Simulation summary

LiYAuGa (F$\bar{4}$3m) by PBEsol → formation energy from the elements -0.66 eV/atom
Al3SbTe2 (Immm) by PBEsol → formation energy from the elements -0.18 eV/atom
LaIrZn (P$\bar{6}$m2) by PBEsol → formation energy from the elements -0.48 eV/atom
GaNbO$_4$ (F$\bar{4}$3m) by MS2 (remark: doubtful: it includes the strain energy of another functional's geometry) → formation energy from the elements -2.21 eV/atom
Ba$_2$GeTe$_4$ (P2$_1$/m) by HSE06 → formation energy from the elements -1.21 eV/atom
GeTa$_2$C$_2$Sn (I$\bar{4}$m2) by PET-OMat-S (machine-learned potential) → formation energy from the elements 0.63 eV/atom
ScRh$_3$B$_2$ (P6/mmm) by r2SCAN → formation energy from the elements -0.72 eV/atom
CdSnGe$_2$As$_4$ (I$\bar{4}$) by PET-OMat-S (machine-learned potential) (remark: doubtful: it relaxed to a cell whose proportions differ from the given one's by over 8%) → formation energy from the elements 0.03 eV/atom
Nb$_2$PtSi$_2$ (Immm) by MACE-MPA-0 (machine-learned potential) → formation energy from the elements -0.70 eV/atom
In$_2$GaAl$_3$As$_4$Sb$_2$ (Cm) by r2SCAN → formation energy from the elements -0.36 eV/atom
CdHgS2 (Pmc21) by r2SCAN → formation energy from the elements -0.52 eV/atom
ordered HgSe$_{0.2}$Te$_{0.8}$ (I$\bar{4}$) by r²SCAN+rVV10 → formation energy from the elements -0.17 eV/atom
Li$_2$GaBS$_4$ (I$\bar{4}$) by PBEsol+D3(BJ) → formation energy from the elements -1.03 eV/atom
Mg$_2$Cd$_2$ZnTe$_5$ (Imm2) by revTPSS (remark: doubtful: it includes the strain energy of another functional's geometry) → formation energy from the elements -0.57 eV/atom
Sr$_2$SCl$_2$ (P$\bar{3}$m1) by r²SCAN+D3(BJ) → formation energy from the elements -2.71 eV/atom
MgSn$_5$ (P$\bar{6}$m2) by r2SCAN → formation energy from the elements 0.17 eV/atom
Ba$_2$ScO$_3$Cl (P4/nmm) by BEEF-vdW → formation energy from the elements -3.15 eV/atom
Al2Tl2SSe3 (P3m1) by r2SCAN → formation energy from the elements -0.83 eV/atom
Sr$_2$ScAlO$_6$ (Fm$\bar{3}$m) by MACE-MPA-0 (machine-learned potential) → formation energy from the elements -2.88 eV/atom
In$_4$B$_2$As$_3$Sb$_3$ (P3m1) by PET-MAD-S 1.6 (machine-learned potential) → formation energy from the elements 0.22 eV/atom
LaAl$_3$ (R$\bar{3}$m) by PET-OMat-S (machine-learned potential) → formation energy from the elements -0.40 eV/atom [measured: LaAl3 (P63/mmc): formation enthalpy -176 kJ/mol (powder, direct calorimetry)]
C15 NbCr2 (Fd-3m) by SevenNet-0 (machine-learned potential) → formation energy from the elements -0.15 eV/atom [measured: formation enthalpy -20.9 kJ/mol]
Zn2GeO4 (I-42m) by AM05 → formation energy from the elements -1.47 eV/atom
RbAg$_2$YCl$_6$ (R$\bar{3}$) by TM → formation energy from the elements -1.58 eV/atom